DFT results

PET-MAD-S 1.6 (machine-learned potential) gives In2GaAl3P6 [No. 8] a polycrystalline longitudinal sound velocity of 5.997 km s⁻¹, a S-wave velocity of the polycrystalline material of 3.367 km s⁻¹ and a θD from elastic constants of 397.6 K.
revPBE gives Nb2WMo2 [No. 12] a near-Fermi-level density of states (DOS, window half-width ≈ 0.2 eV) of 0.527 states/eV per atom.
r2SCAN predicts that a neutral O_i center in RhPb2 [No. 140] (Rh-rich limit, 24-atom supercell) (remark: doubtful: it includes the strain energy of another functional's geometry) has a formation energy of -1.27 eV.
PBE+D3(BJ) gives NbMoWS6 [No. 1] a density of 5.978 g/cm3, an average nearest-neighbor distance ⟨dNN⟩ of 2.409 Å, a length of lattice vector a of 5.561 Å, a b lattice parameter of 5.562 Å, a lattice parameter c of 6.145 Å and an average distance d_avg from W to the 6 nearest atoms of 2.405 Å.
r2SCAN predicts that O substituting for N in NbZrN2 [P-6m2] (1 in 18) has an energy of substitution of -1.38 eV.
r²SCAN+D3(BJ) gives ZrSe3 (zirconium triselenide) [No. 11] a length of lattice vector a of 5.426 Å, a b lattice parameter of 3.759 Å, a lattice parameter c of 9.474 Å and a β angle of the conventional unit cell of 97.45 degrees. In experiments on ZrSe3 (P21/m), a = 5.411, b = 3.749, c = 9.44 Å (on the paper's own axes).
r2SCAN gives a two-dimensional crystal of TiSnSe4 [No. 10] (layer number N = 1) (remark: doubtful: it includes the strain energy of another functional's geometry) a formation enthalpy of -0.77 eV atom⁻¹.
PBE+D3(BJ) predicts that a two-dimensional crystal of ordered MoS1.5Se0.5 [No. 31] (layer number N = 1) has a theoretical minimum direct band gap of 1.709 eV.
PET-MAD-S 1.6 (machine-learned potential) gives ordered SnTe0.75Se0.25 [No. 221] a formation enthalpy of -0.30 eV atom⁻¹.
r2SCAN gives the (001) surface of monoclinic HfO2 [P21/c] (13.2 Å film) a surface energy σ of 1.72 J m-2.
PBE gives Ti substituting for Sc in thortveitite (Sc2Si2O7) [C2/m] (1 in 6) (remark: doubtful) a net magnetic moment of the simulation cell (spin only) of 0.999 μ_B.
r2SCAN gives Ba2SnPbO6 [No. 225] (remark: doubtful: it includes the strain energy of another functional's geometry) a formation enthalpy of -2.22 eV atom⁻¹.
LAK predicts that S substituting for Br (4-fold site) in CsAgBr2 [P21/m] (1 in 16) has a net magnetic moment of the simulation cell (spin only) of 1 μ_B and a max. atomic spin moment ms of 0.205 μ_B.
PBE gives the (110) face of ordered K0.5Na0.5Au [No. 123] (5.3 Å thick film) an E_vac − EF of 2.85 eV.
PBEsol predicts that the (001) face of iridarsenite (iridium diarsenide) (8.5 Å thick film) has a surface energy σ of 1.36 J m-2.
PBEsol gives a neutral Mn_Te center in MnTe (manganese(II) telluride) [No. 36] (supercell of 32 atoms) a mean radial shift ⟨Δr⟩ of the defect's first neighbours (negative if inward) of -0.862 Å and a largest atomic shift in the host crystal of 0.926 Å.
PBEsol+D3(BJ) predicts that the (10-10) face of 2H-silicon carbide (H-terminated 8.0 Å slab) has an E_vac − E_VBM of 4.95 eV.
PBE+D3(BJ) gives a two-dimensional crystal of ordered MgBr0.5Cl1.5 [No. 12] (layer number N = 1) an average nearest-neighbor distance ⟨dNN⟩ of 2.537 Å, a distance between the outermost atomic planes of 3.198 Å and a length of lattice vector a of 7.343 Å.
r²SCAN+D3(BJ) gives a two-dimensional crystal of romarchite (stannous oxide) (2 monolayers) an E_vac − E_VBM of 4.70 eV. In experiments on SnO (P4/nmm), the ionisation energy is 4.65 eV (film, p-type, measured in air, photoelectron spectroscopy in air).
HSE03 gives a two-dimensional crystal of 2H-tin(IV) sulfide (4 monolayers) an E_vac − E_CBM of 5.05 eV. In experiments on SnS2 (P-3m1), the electron affinity is 4.16 eV (single crystal, 300 K, slight surface contamination, possible band bending, XPS and IPES).
PBEsol predicts that a neutral Mo_Se center (next to 1 Mo and 2 W) in ordered W0.75Mo0.25S1.25Se0.75 [No. 6] (supercell of 24 atoms) has a net magnetic moment of the simulation cell (spin only) of 2 μ_B and a max. atomic spin moment ms of 2.026 μ_B.
PET-OMat-S+D3(BJ) (machine-learned potential) predicts that ordered Sn0.5Ge2.5N4 [No. 6] has an average volume per atom of 13.1 Å³ per atom.
MS2 gives the (10-11) face of GaAlO3 [No. 148] (8.1 Å thick film) a theoretical energy band gap of 3.12 eV. Measurements on GaAlO3 (alloy, R-3c) find a band gap of 6.45 eV (film, XPS energy-loss onset).
PBE gives the (11-20) face of CoPd [No. 187] (7.9 Å thick film) (remark: doubtful: it includes the strain energy of another functional's geometry) a surface energy σ of 1.92 J m-2.
PBE+D3(BJ) gives a two-dimensional crystal of ordered In0.5Ga0.5S0.5Se0.5 [No. 186] (layer number N = 1) a cleavage energy Ecl of 0.29 J m-2.
mBJ predicts that Si substituting for Al (site 1 of 3) in GaAl3O6 [R3] (16.7% Si) has a max. atomic spin moment ms of 0.529 μ_B.
r²SCAN+D3(BJ) gives a Se_Te center (site 1 of 8) in ordered W0.25Mo0.75Te2 [No. 6] (1 of 16 replaced) a length of lattice vector a of 6.300 Å, a b lattice parameter of 3.470 Å, a lattice parameter c of 14.12 Å, an average bond length at the dopant site (3 nearest neighbors) of 2.525 Å and an atomic volume change ΔΩ/Ω0 of -0.791 %.
mBJ gives a Zr_Sc center in ordered Sc0.25In0.75N [No. 221] (1 of 4 replaced) a theoretical largest gap near EF of 1.267 eV and a theoretical HOMO-LUMO gap of 0.000 eV.
PBEsol gives zincblende tin carbide an ω_max(Γ) of the simulation cell of 631.3 1/cm.
PBE gives the (100) face of ThCr2Si2-type BaNi2As2 (6.2 Å thick film) a near-Fermi-level density of states (DOS, window half-width ≈ 0.2 eV) of 0.778 states/eV per atom.
PBE+D3(BJ) gives a neutral v_S center (site 1 of 3) in NbSnS3Se [No. 156] (supercell of 24 atoms) a mean radial shift ⟨Δr⟩ of the defect's first neighbours (negative if inward) of -0.032 Å and a largest atomic shift in the host crystal of 0.688 Å.
r²SCAN+rVV10 predicts that Na2S3 (sodium trisulfide) [No. 36] has an average volume per atom of 20.6 Å³ per atom.